Computed values

We ran HSE06 hybrid DFT on Pb5CdS3Te3 (P3m1) and found that its theoretical band-gap energy is 0.73 eV.
We ran HSE03 on Ta2Te9 (C2/c) and found that its theoretical band-gap energy is 0.55 eV.
We ran HSE06 hybrid DFT on stannite Cu2ZnSiTe4 (I-42m) (-3% uniaxial strain along [110]) and found that its theoretical band-gap energy is 0.87 eV. Measurements on unstrained Cu2ZnSiTe4 (tetragonal, I-42m) find a band gap of 1.47 eV.
When Ca2ZnO3 (P-3m1) is calculated with LMBJ, the theoretical band-gap energy is 5.41 eV.
When Mg2Ga2S5 (P-3m1) is calculated with sX-LDA, the theoretical band-gap energy is 2.06 eV.
When Al6P3AsSb2 (P3m1) (on the lattice of Ga6P3AsSb2) is calculated with r2SCANh, the theoretical band-gap energy is 0.99 eV.
We ran r2SCAN50 on PbMgSn3Se2Te3 (Amm2) (biaxial ε_∥ = +1%, (001) plane) and found that its theoretical band-gap energy is 2.46 eV.
When TiRuFeAl (F-43m) is calculated with SCAN+rVV10, the theoretical band-gap energy is 0.00 eV.
We ran HISS on UAu2Si2 (P4/nmm) (remark: not the ground state) and found that its theoretical band-gap energy is 0.00 eV. In the lab, UAu2Si2 (I4/mmm) shows a band gap of 0 eV (a metal, no gap).
We ran PBEsol+DMFT on MnFePtNi5 (P4/mmm) (cell parameters taken from MnFeCoNi5) and found that its theoretical band-gap energy is 0.00 eV.
When CaSnCl4 (C2/m) is calculated with HSE06 hybrid DFT, the theoretical band-gap energy is 3.85 eV.
We ran PBEsol+D3(BJ) on hydrogen phosphide (Ama2) and found that its theoretical band-gap energy is 3.29 eV.
When Cu5Al7 (Amm2) is calculated with GGA-PBEsol, the theoretical band-gap energy is 0.00 eV.
When MnBeZn2S4 (I-42m) is calculated with HSE06 hybrid DFT, the theoretical band-gap energy is 3.35 eV.
We ran HSE06+D3(BJ) on C6H16O14 (P-1) and found that its theoretical band-gap energy is 6.73 eV.
When ordered Sn0.5Ge0.5O2 (Cmmm) (biaxial ε_∥ = +2.4%, (100) plane) is calculated with DFT-LDA, the theoretical band-gap energy is 0.57 eV.
When SnTe3 (P4/nmm) (initially P21/m) is calculated with HSE06 hybrid DFT, the theoretical band-gap energy is 0.00 eV.
We ran GGA-PBEsol on Li4Ag3 (I4/mmm) and found that its theoretical band-gap energy is 0.00 eV.
When LaPdAs (I41md) is calculated with HSE06 hybrid DFT, the theoretical band-gap energy is 0.00 eV.
We ran r2SCAN meta-GGA on Mg2CoZn3 (R-3m) (sheared by +3.6% between the [11-20] and [1-100] axes) and found that its theoretical band-gap energy is 0.00 eV.
When C7H11NO5 (P-1) (+2% uniaxial strain along [010], other dimensions held) is calculated with vdW-DF3-opt2, the theoretical band-gap energy is 2.72 eV.
When Pt10GaPb (Pmmm) is calculated with HSE06 hybrid DFT, the theoretical band-gap energy is 0.00 eV.
When HgZnO2 (R-3m) is calculated with optB88-vdW, the theoretical band-gap energy is 0.82 eV.
When MgGeAl2In2Te8 (Cm) is calculated with GGA-PBEsol, the theoretical band-gap energy is 0.00 eV.